DFT results

At the DFT-PBEsol level, HfMoSi [No. 62] shows an a of 6.902 Å, a b lattice parameter of 3.455 Å, a c-axis length of 8.136 Å, a crystallographic density Dx of 10.36 g/cc, an average nearest-neighbor distance ⟨dNN⟩ of 2.566 Å and a minimum first-shell distance around Hf of 2.709 Å.
According to DFT-r2SCAN, Hf3N8Si3 [No. 44] (at p = 16 GPa) has a calculated direct band gap of 2.658 eV.
At the DFT-PBEsol level, ordered Mg0.5Zn0.5O [No. 123] (ε_[110] = +1.5%, uniaxial) shows a strain-induced change in total energy of 1.184 meV per atom and a σ (uniaxial, tension positive) of 2.743 GPa.
At the DFT-PBEsol level, Al3Ga2InP6 [No. 6] shows an a of 5.511 Å, a b lattice parameter of 3.907 Å, a c-axis length of 11.75 Å, a crystallographic density Dx of 3.422 g/cc, an average nearest-neighbor distance ⟨dNN⟩ of 2.374 Å and a ∠(a, c) of the conventional cell of 90.02 °.
According to DFT-PBEsol, GeSeSr4Te4 [No. 160] has a cell volume per atom of 32.9 Å³ per atom.
At the vdW-DF level, CaLiN [No. 62] (+1% (001) biaxial strain) shows a cell volume per atom of 15.1 Å³ per atom.
At the DFT-PBE level, Ti4GaC2Bi [P-6m2] (+0.75% uniaxial strain along [0001]) shows an average lateral strain of -0.120 %.
At the SCAN level, Ca4PBiO [I4mm] shows a calculated bandgap of 1.36 eV.
According to PBE+D3(BJ), ClCs2K2N [No. 6] (remark: doubtful: it includes the strain energy of another functional's geometry) has an E_form of -0.38 eV atom⁻¹.
At the HSE06@PBE level, cubic lanthanum aluminate (+3% (110) biaxial strain) shows a calculated direct band gap of 4.952 eV. As measured, unstrained LaAlO3 (R-3c) has a band gap of 5.6 eV (single crystal, optical measurement).
According to PBE+D3(BJ), hafnium ditelluride [No. 164] (+1.2% (0001) biaxial strain) has a calculated bandgap of 0.00 eV.
According to DFT (LDA), ordered MnPS1.5Se1.5 [No. 8] (-1.5% (001) biaxial strain) has a calculated bandgap of 0.55 eV.
At the DFT-r2SCAN level, PdAu3Sn [P3m1] (-1.5% biaxial strain in the (0001) plane) shows an a of 4.415 Å, a c-axis length of 5.767 Å, a crystallographic density Dx of 13.92 g/cc, an average nearest-neighbor distance ⟨dNN⟩ of 2.728 Å, a minimum first-shell distance around Sn of 2.759 Å and a distance from tin to the furthest atom in its first coordination sphere of 3.276 Å.
According to PET-OMat-S (machine-learned potential), ordered Si0.5Ge0.5 [No. 44] (-1.5% (001) biaxial strain) has a strain-induced change in total energy of 4.456 meV per atom and a direction-averaged in-plane stress σip (positive for tension) of -2.069 GPa.
According to DFT-PBE, ordered AlP0.5As0.5 [No. 160] has an effective mass of electrons of 0.33 m_e.
According to DFT (LDA), CaCo2O4 [No. 62] has a cell volume per atom of 8.8 Å³ per atom.
At the DFT-PBEsol level, SiSn [P63mc] shows a cell volume per atom of 26.9 Å³ per atom.
At the DFT-PBEsol level, chalcopyrite InGaP2 [I-42d] (+1.5% biaxial strain in the (001) plane) shows an a of 5.752 Å, a c-axis length of 11.07 Å, a crystallographic density Dx of 4.471 g/cc, an average nearest-neighbor distance ⟨dNN⟩ of 2.418 Å, a minimum first-shell distance around Ga of 2.374 Å and a distance from gallium to the furthest atom in its first coordination sphere of 2.374 Å.
At the DFT-PBE level, GeSi2O6 [C2] (+1.6% uniaxial strain along [001], other dimensions held) shows a calculated direct band gap of 4.711 eV.
At the DFT-PBEsol level, a freestanding sheet of O3Tl4 shows an a of 3.472 Å, a b lattice parameter of 7.562 Å, an average nearest-neighbor distance ⟨dNN⟩ of 2.353 Å, a distance between the outermost atomic planes of 7.473 Å, a minimum first-shell distance around O of 2.234 Å and a distance from oxygen to the furthest atom in its first coordination sphere of 2.808 Å.
At the DFT (LDA) level, Hf2W [No. 65] shows a calculated bandgap of 0.00 eV.
At the optB88-vdW level, ordered In0.4Ga0.6Sb [No. 44] (-3.6% [100] uniaxial strain, lateral dimensions fixed) shows a σ (uniaxial, tension positive) of -2.878 GPa.
According to HSE06+D3(BJ), ordered In0.25Ga0.75Se [No. 156] (+1% (0001) biaxial strain) has a calculated bandgap of 1.14 eV.
At the GFN1-xTB (tight binding) level, ordered GaP0.4As0.4Sb0.2 [No. 8] (+2% biaxial (001) strain at constant perpendicular cell length) shows a strain-induced change in total energy of 8.130 meV per atom and a direction-averaged in-plane stress σip (positive for tension) of 2.563 GPa.
At the rev-vdW-DF2 level, MoSe4V [No. 187] (-2.25% (0001) biaxial strain) shows an out-of-plane strain ε⊥ for the (0001) orientation of 1.020 %.
At the DFT-PBEsol level, indium arsenate [No. 152] (at the lattice parameters of InPO4) shows an effective mass of electrons of 0.34 m_e.
At the PET-OMat-S (machine-learned potential) level, CuAu-I ordered Ga0.5In0.5As [No. 115] (+1% biaxial (001) strain at constant perpendicular cell length) shows a strain-induced change in total energy of 1.918 meV per atom and a direction-averaged in-plane stress σip (positive for tension) of 1.141 GPa.
According to DFT-PBEsol, ordered Ge0.25Si0.75 [No. 115] (-1.5% (001) biaxial strain) has a wavenumber of the lowest-lying optical phonon at the Brillouin zone centre (negative if imaginary) of 110.2 cm^-1.
According to AM05, ordered Mg0.75Zn0.25O [No. 166] has a calculated direct band gap of 3.070 eV.
At the DFT (LDA) level, Cd4KP3 [No. 166] shows a cell volume per atom of 22.9 Å³ per atom. Experimentally, it has a volume of 24.20 Å³/atom (200 K, diffraction).
At the revTPSS level, C2CrHf [No. 123] (remark: not the ground state) shows a density of states within about 0.2 eV of the Fermi energy of 0.539 states/eV per atom, an average vF of 3.060 10⁵ m/s, a near-EF spin polarization of 63.24 % and a highest spin magnetic moment among all atomic sites of 1.886 Bohr magnetons.
According to LAK, AsIn4N3 [No. 38] (+2% biaxial (010) strain at constant perpendicular cell length) has a density of states within about 0.2 eV of the Fermi energy of 0.102 states/eV per atom.